Computed values

DFT-r2SCAN run on Fe2Na3S4 (C2/c) finished: volume = 21 Å³/atom [expt.: Fe2Na3S4 (Pnma): volume = 21.00 Å³/atom (diffraction)]
DFT-r2SCAN run on Pd3Pb2Se2 (R-3m) finished: volume = 22 Å³/atom
r2SCAN+rVV10 run on Zr3ON3Br (Cmcm) finished: magnetic moment = 0.0 μB/atom
DFT-r2SCAN run on TiMgN2 (Fd-3m) finished: volume = 10 Å³/atom